Calculated properties

We ran r²SCAN on rhombohedral Mg3Ag2 [No. 166] and found that its volume is 19 Å³ per atom.
When cubic In2Ti2O7 [No. 227] is calculated with r²SCAN, the volume is 11 Å³ per atom.
We ran r2SCAN+rVV10 on monoclinic ordered Si2Te0.5S0.5 [No. 13] (ISPIN = 1) and found that its volume is 24 Å³ per atom.
When Ca4S3 [Pm-3m] is calculated with vdW-DF3-opt2, the volume is 25 Å³ per atom.
When triclinic Ag4Ta7SbF48 [No. 1] is calculated with r2SCAN+D4, the volume is 14 Å³ per atom.
When monoclinic LaMoBO6 [No. 14] is calculated with r²SCAN, the volume is 13 Å³ per atom. In the lab, it shows a volume of 12.84 Å³/atom (173 K, diffraction).
We ran r²SCAN on LiNi4As2 [P42/mnm] and found that its volume is 13 Å³ per atom.
When tetragonal Sr2Cu2ZnO2S2 [No. 139] is calculated with r²SCAN, the volume is 16 Å³ per atom.